Calculated properties

compound; symmetry; system; theory; remark; calculated band gap [eV]; observed
Sn0.758Zr0.242Se2; P-3m1; random alloy; hybrid DFT (HSE06); -; 1.00; -
PbxMn1−xSe (x = 0.25); Fm-3m; random solid solution; hybrid DFT (HSE06); -; 1.54; -
LuV0.5Rh0.5O3; Pnma; random alloy; hybrid DFT (HSE06); -; 2.26; -
Ni2Si0.25Ge0.75O4; Fd-3m; random solid solution; hybrid DFT (HSE06); -; 4.14; -
InAs1−xSbx (x = 0.378); F-43m; random solid solution; hybrid DFT (HSE06); -; 0.25; -
Ta2V0.25Mg0.75O6; P42/mnm; random alloy; hybrid DFT (HSE06); -; 1.62; -
TaTe4; P4/ncc; -; r2SCAN+rVV10; -; 0.00; TaTe4 (P4/mcc): band gap = 0 eV (metallic, no gap)
Ca6Zn16N; Im-3m; -; DFT (r2SCAN); -; 0.00; -
LaTixPd1−xO3 (x = 0.5); Pnma; random solid solution; hybrid DFT (HSE06); -; 2.19; -
Au; Fm-3m; -; DFT (r2SCAN); -; 0.00; band gap = 0 eV (a metal, no gap)
AgIn0.35Al0.65Te2; I-42d; random alloy; hybrid DFT (HSE06); -; 1.64; -
Sm2CoScO6; P21/c; -; r2SCAN+U; 4f levels left out; 2.96; -